{"compound": "CoO2Pt delafossite", "method": "r2SCAN meta-GGA", "ħω_p (r²SCAN) [eV]": 4.81, "ρ(300 K) for 8 nm × 8 nm wire from r2SCAN [μΩ cm]": 8.1, "phonon contribution to the electrical resistivity at 77 K (Ziman formula) [μΩ cm]": 0.65, "r2SCAN phonon-limited TCR at 300 K [% per K]": 0.36, "Drude relaxation time at 300 K (r2SCAN) [fs]": 55.8, "resistivity anisotropy ρ_max/ρ_min (r2SCAN)": 1427.48}
{"compound": "trigonal PdSeTe", "space_group": "#156", "method": "r2SCAN meta-GGA", "ħω_p (r²SCAN) [eV]": 4.74, "ρ(300 K) for 8 nm × 8 nm wire from r2SCAN [μΩ cm]": 43.9, "r2SCAN electron-phonon resistivity at 77 K in the Ziman approximation [μΩ cm]": 5.13, "r2SCAN phonon-limited TCR at 300 K [% per K]": 0.35, "Drude relaxation time at 300 K (r2SCAN) [fs]": 8.2, "electrical resistivity anisotropy ratio (max/min)": 1.20}
{"compound": "orthorhombic HTa", "space_group": "#66", "method": "r2SCAN meta-GGA", "ħω_p (r²SCAN) [eV]": 5.85, "ρ(300 K) for 8 nm × 8 nm wire from r2SCAN [μΩ cm]": 20.8, "r2SCAN electron-phonon resistivity at 77 K in the Ziman approximation [μΩ cm]": 1.45, "temperature coefficient of the phonon-limited resistivity at 300 K [% per K]": 0.37, "Drude relaxation time at 300 K (r2SCAN) [fs]": 16.4, "resistivity anisotropy ρ_max/ρ_min (r2SCAN)": 1.36}
{"compound": "AuCu3-type LuPd3", "method": "r2SCAN meta-GGA", "ħω_p (r²SCAN) [eV]": 4.95, "ρ(300 K) for 8 nm × 8 nm wire from r2SCAN [μΩ cm]": 19.8, "r2SCAN electron-phonon resistivity at 77 K in the Ziman approximation [μΩ cm]": 1.63, "r2SCAN phonon-limited TCR at 300 K [% per K]": 0.35, "electron mean free time in the Drude model at 300 K [fs]": 23.0, "resistivity anisotropy ρ_max/ρ_min (r2SCAN)": 1}
{"compound": "orthorhombic Cd3Lu", "space_group": "#63", "method": "r2SCAN meta-GGA", "ħω_p (r²SCAN) [eV]": 5.06, "ρ(300 K) for 8 nm × 8 nm wire from r2SCAN [μΩ cm]": 22.1, "r2SCAN electron-phonon resistivity at 77 K in the Ziman approximation [μΩ cm]": 3.05, "r2SCAN phonon-limited TCR at 300 K [% per K]": 0.343, "electron mean free time in the Drude model at 300 K [fs]": 13.4, "resistivity anisotropy ρ_max/ρ_min (r2SCAN)": 1.91}
{"compound": "Li2PtAl", "space_group": "F-43m", "method": "r2SCAN meta-GGA", "ħω_p (r²SCAN) [eV]": 7.56, "ρ(300 K) for 8 nm × 8 nm wire from r2SCAN [μΩ cm]": 20.1, "r2SCAN electron-phonon resistivity at 77 K in the Ziman approximation [μΩ cm]": 1.03, "r2SCAN phonon-limited TCR at 300 K [% per K]": 0.39, "Drude relaxation time at 300 K (r2SCAN) [fs]": 11.8, "resistivity anisotropy ρ_max/ρ_min (r2SCAN)": 1}
{"compound": "hexagonal BHf2In", "space_group": "#194", "method": "r2SCAN meta-GGA", "ħω_p (r²SCAN) [eV]": 4.48, "ρ(300 K) for 8 nm × 8 nm wire from r2SCAN [μΩ cm]": 29.2, "r2SCAN electron-phonon resistivity at 77 K in the Ziman approximation [μΩ cm]": 5.44, "r2SCAN phonon-limited TCR at 300 K [% per K]": 0.36, "Drude relaxation time at 300 K (r2SCAN) [fs]": 8.8, "electrical resistivity anisotropy ratio (max/min)": 5.09}
{"compound": "rocksalt LaTe", "method": "r2SCAN meta-GGA", "ħω_p (r²SCAN) [eV]": 4.94, "ρ(300 K) for 8 nm × 8 nm wire from r2SCAN [μΩ cm]": 42.6, "phonon contribution to the electrical resistivity at 77 K (Ziman formula) [μΩ cm]": 6.51, "r2SCAN phonon-limited TCR at 300 K [% per K]": 0.34, "Drude relaxation time at 300 K (r2SCAN) [fs]": 6.8, "resistivity anisotropy ρ_max/ρ_min (r2SCAN)": 1}
{"compound": "rhombohedral PPoY2", "space_group": "#166", "method": "r2SCAN meta-GGA", "ħω_p (r²SCAN) [eV]": 3.57, "ρ(300 K) for 8 nm × 8 nm wire from r2SCAN [μΩ cm]": 42.3, "r2SCAN electron-phonon resistivity at 77 K in the Ziman approximation [μΩ cm]": 5.33, "r2SCAN phonon-limited TCR at 300 K [% per K]": 0.36, "electron mean free time in the Drude model at 300 K [fs]": 11.5, "resistivity anisotropy ρ_max/ρ_min (r2SCAN)": 3.91}
{"compound": "Li2PtIn", "space_group": "F-43m", "method": "r2SCAN meta-GGA", "ħω_p (r²SCAN) [eV]": 7.21, "ρ(300 K) for 8 nm × 8 nm wire from r2SCAN [μΩ cm]": 22.3, "r2SCAN electron-phonon resistivity at 77 K in the Ziman approximation [μΩ cm]": 1.66, "r2SCAN phonon-limited TCR at 300 K [% per K]": 0.36, "Drude relaxation time at 300 K (r2SCAN) [fs]": 10.5, "resistivity anisotropy ρ_max/ρ_min (r2SCAN)": 1}
{"compound": "orthorhombic Ba4InSn3", "space_group": "#25", "method": "r2SCAN meta-GGA", "ħω_p (r²SCAN) [eV]": 1.76, "ρ(300 K) for 8 nm × 8 nm wire from r2SCAN [μΩ cm]": 77.7, "phonon contribution to the electrical resistivity at 77 K (Ziman formula) [μΩ cm]": 20.40, "r2SCAN phonon-limited TCR at 300 K [% per K]": 0.34, "Drude relaxation time at 300 K (r2SCAN) [fs]": 17.2, "resistivity anisotropy ρ_max/ρ_min (r2SCAN)": 44.47}
{"compound": "Pd3Pb2Se2", "space_group": "R-3m", "method": "r2SCAN meta-GGA", "ħω_p (r²SCAN) [eV]": 2.07, "r2SCAN electron-phonon resistivity at 77 K in the Ziman approximation [μΩ cm]": 28.01, "r2SCAN phonon-limited TCR at 300 K [% per K]": 0.34, "electron mean free time in the Drude model at 300 K [fs]": 9.0, "resistivity anisotropy ρ_max/ρ_min (r2SCAN)": 1.17, "minimum over directions of the r2SCAN phonon-limited resistivity ρ at 300 K [μΩ cm]": 115.16}
{"compound": "hexagonal AsCaH2Ni", "space_group": "#194", "method": "r2SCAN meta-GGA", "ħω_p (r²SCAN) [eV]": 4.76, "ρ(300 K) for 8 nm × 8 nm wire from r2SCAN [μΩ cm]": 24.7, "r2SCAN electron-phonon resistivity at 77 K in the Ziman approximation [μΩ cm]": 2.10, "temperature coefficient of the phonon-limited resistivity at 300 K [% per K]": 0.40, "Drude relaxation time at 300 K (r2SCAN) [fs]": 15.3, "resistivity anisotropy ρ_max/ρ_min (r2SCAN)": 1.12}
{"compound": "Na2Au", "space_group": "I4/mcm", "method": "r2SCAN meta-GGA", "ħω_p (r²SCAN) [eV]": 5.90, "r2SCAN electron-phonon resistivity at 77 K in the Ziman approximation [μΩ cm]": 0.98, "r2SCAN phonon-limited TCR at 300 K [% per K]": 0.345, "Drude relaxation time at 300 K (r2SCAN) [fs]": 30.1, "resistivity anisotropy ρ_max/ρ_min (r2SCAN)": 5.31, "minimum over directions of the r2SCAN phonon-limited resistivity ρ at 300 K [μΩ cm]": 2.14}
{"compound": "orthorhombic Ca7N2Tl3", "space_group": "#65", "method": "r2SCAN meta-GGA", "ħω_p (r²SCAN) [eV]": 3.30, "ρ(300 K) for 8 nm × 8 nm wire from r2SCAN [μΩ cm]": 24.5, "r2SCAN electron-phonon resistivity at 77 K in the Ziman approximation [μΩ cm]": 7.52, "temperature coefficient of the phonon-limited resistivity at 300 K [% per K]": 0.35, "Drude relaxation time at 300 K (r2SCAN) [fs]": 12.3, "resistivity anisotropy ρ_max/ρ_min (r2SCAN)": 4.7}
{"compound": "tetragonal As2BaPd2", "space_group": "#123", "method": "r2SCAN meta-GGA", "ħω_p (r²SCAN) [eV]": 4.24, "ρ(300 K) for 8 nm × 8 nm wire from r2SCAN [μΩ cm]": 36.7, "phonon contribution to the electrical resistivity at 77 K (Ziman formula) [μΩ cm]": 5.58, "r2SCAN phonon-limited TCR at 300 K [% per K]": 0.35, "Drude relaxation time at 300 K (r2SCAN) [fs]": 9.9, "resistivity anisotropy ρ_max/ρ_min (r2SCAN)": 2.18}
{"compound": "BaRh2P2", "space_group": "I4/mmm", "method": "r2SCAN meta-GGA", "ħω_p (r²SCAN) [eV]": 4.26, "ρ(300 K) for 8 nm × 8 nm wire from r2SCAN [μΩ cm]": 42.6, "r2SCAN electron-phonon resistivity at 77 K in the Ziman approximation [μΩ cm]": 5.35, "r2SCAN phonon-limited TCR at 300 K [% per K]": 0.37, "Drude relaxation time at 300 K (r2SCAN) [fs]": 7.4, "resistivity anisotropy ρ_max/ρ_min (r2SCAN)": 1.5}
{"compound": "CsCu4S3", "space_group": "P4/mmm", "method": "r2SCAN meta-GGA", "ħω_p (r²SCAN) [eV]": 2.01, "ρ(300 K) for 8 nm × 8 nm wire from r2SCAN [μΩ cm]": 91.1, "r2SCAN electron-phonon resistivity at 77 K in the Ziman approximation [μΩ cm]": 19.58, "r2SCAN phonon-limited TCR at 300 K [% per K]": 0.35, "electron mean free time in the Drude model at 300 K [fs]": 12.1, "resistivity anisotropy ρ_max/ρ_min (r2SCAN)": 17.30}
{"compound": "AlCTa2 MAX phase", "method": "r2SCAN meta-GGA", "ħω_p (r²SCAN) [eV]": 5.02, "ρ(300 K) for 8 nm × 8 nm wire from r2SCAN [μΩ cm]": 18.1, "r2SCAN electron-phonon resistivity at 77 K in the Ziman approximation [μΩ cm]": 1.74, "r2SCAN phonon-limited TCR at 300 K [% per K]": 0.41, "Drude relaxation time at 300 K (r2SCAN) [fs]": 14.6, "electrical resistivity anisotropy ratio (max/min)": 5.46}
{"compound": "tetragonal AsGeNb", "space_group": "#129", "method": "r2SCAN meta-GGA", "ħω_p (r²SCAN) [eV]": 2.62, "ρ(300 K) for 8 nm × 8 nm wire from r2SCAN [μΩ cm]": 92.5, "r2SCAN electron-phonon resistivity at 77 K in the Ziman approximation [μΩ cm]": 8.52, "r2SCAN phonon-limited TCR at 300 K [% per K]": 0.37, "Drude relaxation time at 300 K (r2SCAN) [fs]": 11.4, "resistivity anisotropy ρ_max/ρ_min (r2SCAN)": 1.38}
{"compound": "tetragonal As2CaNi2", "space_group": "#139", "method": "r2SCAN meta-GGA", "ħω_p (r²SCAN) [eV]": 4.85, "ρ(300 K) for 8 nm × 8 nm wire from r2SCAN [μΩ cm]": 25.7, "r2SCAN electron-phonon resistivity at 77 K in the Ziman approximation [μΩ cm]": 5.01, "r2SCAN phonon-limited TCR at 300 K [% per K]": 0.35, "Drude relaxation time at 300 K (r2SCAN) [fs]": 8.2, "resistivity anisotropy ρ_max/ρ_min (r2SCAN)": 1.91, "experiment": "plasma energy = 4.34 eV (single crystal, in the basal plane, 300 K, ab-plane reflectance)"}
{"compound": "hexagonal Ba5Ga3PbZn2", "space_group": "#187", "method": "r2SCAN meta-GGA", "ħω_p (r²SCAN) [eV]": 2.43, "ρ(300 K) for 8 nm × 8 nm wire from r2SCAN [μΩ cm]": 65.0, "r2SCAN electron-phonon resistivity at 77 K in the Ziman approximation [μΩ cm]": 11.98, "r2SCAN phonon-limited TCR at 300 K [% per K]": 0.34, "Drude relaxation time at 300 K (r2SCAN) [fs]": 14.7, "resistivity anisotropy ρ_max/ρ_min (r2SCAN)": 4.43}
{"compound": "hexagonal Cd3Th", "space_group": "#194", "method": "r2SCAN meta-GGA", "ħω_p (r²SCAN) [eV]": 3.57, "ρ(300 K) for 8 nm × 8 nm wire from r2SCAN [μΩ cm]": 62.5, "r2SCAN electron-phonon resistivity at 77 K in the Ziman approximation [μΩ cm]": 9.41, "r2SCAN phonon-limited TCR at 300 K [% per K]": 0.34, "Drude relaxation time at 300 K (r2SCAN) [fs]": 9.4, "electrical resistivity anisotropy ratio (max/min)": 1.10}
{"compound": "cubic Ac3Br3Ga", "space_group": "#221", "method": "r2SCAN meta-GGA", "ħω_p (r²SCAN) [eV]": 2.56, "ρ(300 K) for 8 nm × 8 nm wire from r2SCAN [μΩ cm]": 101.1, "phonon contribution to the electrical resistivity at 77 K (Ziman formula) [μΩ cm]": 8.79, "r2SCAN phonon-limited TCR at 300 K [% per K]": 0.34, "Drude relaxation time at 300 K (r2SCAN) [fs]": 17.5, "resistivity anisotropy ρ_max/ρ_min (r2SCAN)": 1}
{"compound": "tetragonal Ca2H4Rh", "space_group": "#139", "method": "r2SCAN meta-GGA", "ħω_p (r²SCAN) [eV]": 3.17, "ρ(300 K) for 8 nm × 8 nm wire from r2SCAN [μΩ cm]": 45.2, "r2SCAN electron-phonon resistivity at 77 K in the Ziman approximation [μΩ cm]": 2.79, "temperature coefficient of the phonon-limited resistivity at 300 K [% per K]": 0.483, "Drude relaxation time at 300 K (r2SCAN) [fs]": 18.0, "resistivity anisotropy ρ_max/ρ_min (r2SCAN)": 1.68}
{"compound": "hexagonal Rh2Th", "space_group": "#194", "method": "r2SCAN meta-GGA", "ħω_p (r²SCAN) [eV]": 2.49, "ρ(300 K) for 8 nm × 8 nm wire from r2SCAN [μΩ cm]": 81.5, "r2SCAN electron-phonon resistivity at 77 K in the Ziman approximation [μΩ cm]": 10.51, "r2SCAN phonon-limited TCR at 300 K [% per K]": 0.34, "Drude relaxation time at 300 K (r2SCAN) [fs]": 16.1, "resistivity anisotropy ρ_max/ρ_min (r2SCAN)": 1.74}
{"compound": "cubic HRh3Y", "space_group": "#221", "method": "r2SCAN meta-GGA", "ħω_p (r²SCAN) [eV]": 5.72, "ρ(300 K) for 8 nm × 8 nm wire from r2SCAN [μΩ cm]": 27.8, "r2SCAN electron-phonon resistivity at 77 K in the Ziman approximation [μΩ cm]": 2.30, "r2SCAN phonon-limited TCR at 300 K [% per K]": 0.392, "Drude relaxation time at 300 K (r2SCAN) [fs]": 8.0, "resistivity anisotropy ρ_max/ρ_min (r2SCAN)": 1}
{"compound": "trigonal CNb2", "space_group": "#164", "method": "r2SCAN meta-GGA", "ħω_p (r²SCAN) [eV]": 3.12, "ρ(300 K) for 8 nm × 8 nm wire from r2SCAN [μΩ cm]": 51.9, "r2SCAN electron-phonon resistivity at 77 K in the Ziman approximation [μΩ cm]": 2.51, "r2SCAN phonon-limited TCR at 300 K [% per K]": 0.41, "Drude relaxation time at 300 K (r2SCAN) [fs]": 21.6, "resistivity anisotropy ρ_max/ρ_min (r2SCAN)": 1.19}
{"compound": "orthorhombic BaIr4KSb4", "space_group": "#65", "method": "r2SCAN meta-GGA", "ħω_p (r²SCAN) [eV]": 3.25, "ρ(300 K) for 8 nm × 8 nm wire from r2SCAN [μΩ cm]": 77.9, "r2SCAN electron-phonon resistivity at 77 K in the Ziman approximation [μΩ cm]": 13.68, "r2SCAN phonon-limited TCR at 300 K [% per K]": 0.342, "Drude relaxation time at 300 K (r2SCAN) [fs]": 7.4, "resistivity anisotropy ρ_max/ρ_min (r2SCAN)": 1.21}
{"compound": "tetragonal Au2Nb3", "space_group": "#139", "method": "r2SCAN meta-GGA", "ħω_p (r²SCAN) [eV]": 4.29, "ρ(300 K) for 8 nm × 8 nm wire from r2SCAN [μΩ cm]": 38.0, "r2SCAN electron-phonon resistivity at 77 K in the Ziman approximation [μΩ cm]": 4.44, "r2SCAN phonon-limited TCR at 300 K [% per K]": 0.36, "Drude relaxation time at 300 K (r2SCAN) [fs]": 9.3, "electrical resistivity anisotropy ratio (max/min)": 1.47}
{"compound": "C15 LaRh2", "space_group": "Fd-3m", "method": "r2SCAN meta-GGA", "ħω_p (r²SCAN) [eV]": 3.66, "ρ(300 K) for 8 nm × 8 nm wire from r2SCAN [μΩ cm]": 52.5, "r2SCAN electron-phonon resistivity at 77 K in the Ziman approximation [μΩ cm]": 5.30, "r2SCAN phonon-limited TCR at 300 K [% per K]": 0.349, "Drude relaxation time at 300 K (r2SCAN) [fs]": 13.2, "resistivity anisotropy ρ_max/ρ_min (r2SCAN)": 1}
{"compound": "Pd5TlSe", "space_group": "P4/mmm", "method": "r2SCAN meta-GGA", "ħω_p (r²SCAN) [eV]": 3.45, "ρ(300 K) for 8 nm × 8 nm wire from r2SCAN [μΩ cm]": 42.9, "phonon contribution to the electrical resistivity at 77 K (Ziman formula) [μΩ cm]": 5.81, "r2SCAN phonon-limited TCR at 300 K [% per K]": 0.35, "Drude relaxation time at 300 K (r2SCAN) [fs]": 13.5, "resistivity anisotropy ρ_max/ρ_min (r2SCAN)": 1.36}